TbCd3 (P63/mmc): calculated and measured properties

Volume
- measured: 23.12 Å³/atom (diffraction)
- calculated, r2SCAN meta-GGA: 23.17 Å³/atom